SevenNet-l3i5 (machine-learned potential) gives silicon carbide in R-3m (-1.6% uniaxial strain along [11-20]) a volume of 11.2 Å^3/atom. As measured, unstrained SiC (24-layer polytype, R3m) has a volume of 10.37 Å³/atom (diffraction).
rigid-ion Morse (force field) predicts that rutile germanium dioxide in P4_2/mnm (-2% biaxial strain in the (001) plane) has a volume of 9.2 Å^3/atom. Measurements on unstrained GeO2 (P42/mnm) find a volume of 9.23 Å³/atom (diffraction).
GGA-PBE predicts that Al4TaC4 in P-3m1 has a volume of 11.5 Å^3/atom.
GGA-PBE gives LiCoF4 in P2_1/c (-2% uniaxial strain along [010]) a volume of 11.1 Å^3/atom. When unstrained LiCoF4 (P21/c) is measured, the volume is 10.61 Å³/atom (diffraction).
PET-MAD-S 1.6 (machine-learned potential) gives ordered Ga0.5Al0.5N in R3m a volume of 10.9 Å^3/atom.
MACE-MPA-0+D3(BJ) (machine-learned potential) gives SnAl2HfO6 in P4/mmm a volume of 10.2 Å^3/atom.
GGA-PBEsol gives L11 CoPt (spins alternating (10-11) planes) a volume of 13.0 Å^3/atom. Experiment gives CoPt (P4/mmm) a volume of 13.34 Å³/atom (diffraction).
GGA-PBE gives indium nitride (+2% biaxial strain in the (0001) plane) a volume of 16.4 Å^3/atom. When unstrained InN (P63mc) is measured, the volume is 15.39 Å³/atom (diffraction).
GGA-PBE predicts that germanium nitride in P31c has a volume of 12.8 Å^3/atom.
PET-OMat-S (machine-learned potential) predicts that Hf5C2N3 in I4/mmm (+1.2% uniaxial strain along [001]) has a volume of 12.1 Å^3/atom.
GGA-PBE predicts that TiNbGe4 in F222 (-1.5% biaxial strain in the (001) plane) has a volume of 15.9 Å^3/atom.
PET-OMat-S+D3(BJ) (machine-learned potential) predicts that Bi2Sb2Se3Te3 in Cm has a volume of 30.0 Å^3/atom.
PBE+D3(BJ) gives W4S5Se3 in P3m1 (-1% biaxial strain in the (0001) plane) a volume of 17.9 Å^3/atom.
PET-OMat-S (machine-learned potential) predicts that Co3PtSi8 in C2/m has a volume of 13.6 Å^3/atom.
Stillinger-Weber (force field) gives Cd4ZnSeS4 in Cm (+1.2% uniaxial strain along [010]) a volume of 24.4 Å^3/atom.
GGA-PBEsol predicts that Hf2NiCu in Amm2 has a volume of 16.1 Å^3/atom.
MACE-MPA-0 (machine-learned potential) predicts that BaPbHfZrO6 in I-4 has a volume of 14.8 Å^3/atom.
optB88-vdW gives half-Heusler TiCoSb in F-43m (+2.4% uniaxial strain along [110]) a volume of 17.2 Å^3/atom.
PW91 predicts that Pb3Si5Ge8 in Pmm2 has a volume of 26.4 Å^3/atom.
PET-OMat-S (machine-learned potential) predicts that La2NiZnSb4 in P-4m2 has a volume of 25.1 Å^3/atom.
GGA-PBEsol gives V2GaN in P63/mmc (-2% uniaxial strain along [0001]) a volume of 11.4 Å^3/atom.
LDA predicts that B2NP in Pmm2 (at 1 GPa) has a volume of 11.5 Å^3/atom.
PBE+D3(BJ) gives ordered GaSe0.25S0.75 in P3m1 a volume of 22.2 Å^3/atom.
PET-OMat-S (machine-learned potential) predicts that Zr3Al3C5 in P6_3/mmc (at 1.5 GPa) has a volume of 12.2 Å^3/atom.
SevenNet-l3i5 (machine-learned potential) predicts that AuGaTe2 in P4/mmm (P4/mmm order with 50% unlike pairs) has a volume of 25.2 Å^3/atom.
GGA-PBE predicts that Zn3Se2Te in P-3m1 has a volume of 20.9 Å^3/atom.
r²SCAN predicts that K3NaCuCl6 in R-3m has a volume of 28.1 Å^3/atom.
GGA-PBE predicts that Fe5Rh4Co in P4/m has a volume of 13.2 Å^3/atom.
GGA-PBE predicts that AlB4N4P in R3m (+0.75% biaxial strain in the (0001) plane) has a volume of 8.1 Å^3/atom.
GGA-PBEsol predicts that BiRuAl2Se6 in R3 (at 5 GPa) has a volume of 20.8 Å^3/atom.
r2SCAN+rVV10 gives WReS3Se in P3m1 a volume of 18.4 Å^3/atom.
revPBE gives Sr2ZrNbO6 in P4/mmm (at 8 GPa) a volume of 13.6 Å^3/atom.